DFT results

With HSE06+D3, we obtain for a sheet of TaOI2 [C2/m] (1 layer) a cleavage energy of 0.2 J m⁻². Calculations on neutral N on the Zn site (4-fold site) in ordered ZnGe₀.₅Si₀.₅N₂ [Pm] (32-atom cell, from the pure elements) with OFR2 (remark: doubtful: it includes the strain energy of another functional's geometry) yield a ΔE_f of 4.8 eV. Calculations on the (110) surface of In2SnS [I-42d] (6.6 Å film) with PET-OMat-S (machine-learned potential) yield an E_surf of 0.3 J m⁻². With r2SCAN, we obtain for the neutral vanadium vacancy in VIrRh₂ [P4/mmm] (32-atom cell, from the pure elements) a ΔE_f of 3.5 eV. Calculations on KCd₂Zn₂As₃ (11-20) [R-3m] (8.4 Å film) with SG4 yield a calculated bandgap energy of 0.6 eV. Calculations on neutral interstitial O in LaCoGeN [P4/nmm] (32-atom cell, from the pure elements) with OFR2 (remark: doubtful: it includes the strain energy of another functional's geometry) yield a ΔE_f of -2.4 eV. Calculations on TiNbSb (100) [I4mm] (5.3 Å film) with r2SCAN yield a calculated bandgap energy of 0.0 eV. With PBEsol, we obtain for CaCoGa₄ [Pmma] a Debye characteristic temperature from elastic data of 366.6 K. With r2SCAN0, we obtain for a neutral As-on-Al antisite (site 2 of 3) in Ga2Al3P4As [Imm2] (30-atom cell) (remark: doubtful) a calculated width of the largest electronic gap close to E_F of 1.417 eV and a calculated electronic gap between occupied and empty levels of 1.417 eV. Calculations on a thin film exposing the (100) face of HfRhSi (about 13 Å thick) with HISS yield a calculated bandgap energy of 0.0 eV. With HSE12s, we obtain for LaMo11Ir4 [P1] (far pair) (remark: doubtful: it includes the strain energy of another functional's geometry) a pair association energy (negative favors association) of -0.954 eV. With r2SCAN0, we obtain for neutral Mn on the Po site in Ba₂PoMnO₆ [Fm-3m] (40-atom cell) (remark: not the ground state) a net spin magnetic moment per cell of 15 μB and a largest local magnetic moment (spin contribution) of 4.040 μB. Calculations on Sc₅MoN₆ (010) [C2/m] (9.3 Å film) with PBEsol yield a work function Φ of 2.5 eV. With HSE06, we obtain for Gd₂B₃C₂ [Cmmm] a total magnetic moment per atom of 2.1 Bohr magnetons per atom. Calculations on Ti₂Pt₂S₅O₃ [Cm] with PBEsol yield an electronic DOS in a window of about ±0.4 eV centered on the Fermi energy of 0.189 states/eV per atom. Calculations on the (0001) surface of Pd2AuSn4 [R-3m] (9.2 Å film) with WC yield an electronic DOS in a window of about ±0.2 eV centered on the Fermi energy of 0.648 states/eV per atom. With r2SCAN, we obtain for Ir₅RhAl₆ (010) [Cmmm] (19.0 Å film) an E_surf of 1.9 J m⁻². Calculations on the (110) surface of Sc2Hf2N3 [C2/m] (9.1 Å film) with PBEsol yield an E_surf of 2.6 J m⁻². With TPSS, we obtain for KTlI₂ [C2/m] an effective mass of electrons of 0.44 m_e. Calculations on Y₂Ni₄CuAs₃ [P-4m2] with HSE06 yield an electronic DOS in a window of about ±0.4 eV centered on the Fermi energy of 0.340 states/eV per atom. With PBEsol, we obtain for Sr₂GeS₄ [Fddd] an effective mass of electrons of 0.61 m_e. With HSE06+D3(BJ), we obtain for ZrTa₂MoS₈ [Pmm2] an electronic DOS in a window of about ±0.4 eV centered on the Fermi energy of 0.202 states/eV per atom, a near-E_F spin polarization of 30.00 % and a largest local magnetic moment (spin contribution) of 0.347 μB. Calculations on substitutional H on the O site in scheelite-type SrMoO₄ (12.5% H) with r2SCAN+SOC yield a calculated width of the largest electronic gap close to E_F of 3.000 eV and a calculated electronic gap between occupied and empty levels of 0.974 eV. Calculations on L12 Ni₃Si (311) (7.3 Å film) with r2SCAN+rVV10 yield a work function Φ of 4.8 eV. With HSE06, we obtain for BaAu (100) [Pnma] (4.1 Å film) a calculated bandgap energy of 0.0 eV. With SevenNet-l3i5 (machine-learned potential), we obtain for thortveitite (Sc₂Si₂O₇) [C2/m] an isotropic shear modulus μ (Hill approximation) of 69.77 GPa, a Young's modulus (Voigt–Reuss–Hill average) of 182.8 GPa, a polycrystalline Poisson's ratio ν (Hill average) of 0.310, a speed of sound (longitudinal, polycrystalline) of 8.765 km/s, a polycrystalline transverse sound velocity of 4.602 km/s and a Debye characteristic temperature from elastic data of 672.6 K. When it is measured, the Young's modulus is 229 GPa (beta (type C), ceramic, 300 K, nanoindentation). Calculations on IrRh₂Co₄ (100) [C2/m] (4.2 Å film) with HSE06 yield a calculated bandgap energy of 0.0 eV. Calculations on the (101) surface of VWSn [I4/mmm] (9.4 Å film) with r2SCAN yield a mean NN distance of 2.636 Å, a height difference between the highest and lowest nuclei in the film of 8.401 Å and a shortest interatomic distance of 2.516 Å. With MS-B86bl, we obtain for the (100) surface of Cd3Zn2Se2Te3 [Imm2] (8.7 Å film) an electron affinity of 3.7 eV. Calculations on the neutral Hf vacancy (site 2 of 2) in Hf₄ZnC₂Sb [P-6m2] (32-atom cell) with PBEsol yield an electronic DOS in a window of about ±0.4 eV centered on the Fermi energy of 0.465 states/eV per atom. Calculations on TaSn₂ (100) [Fddd] (4.2 Å film) with HSE06 yield a calculated bandgap energy of 0.0 eV. Calculations on substitutional Zn on the Ag site (next to 9 Ag and 1 Sc) in ScAg₅ [P4/mmm] (1 in 20) with HSE06 yield an electronic DOS in a window of about ±0.4 eV centered on the Fermi energy of 0.342 states/eV per atom.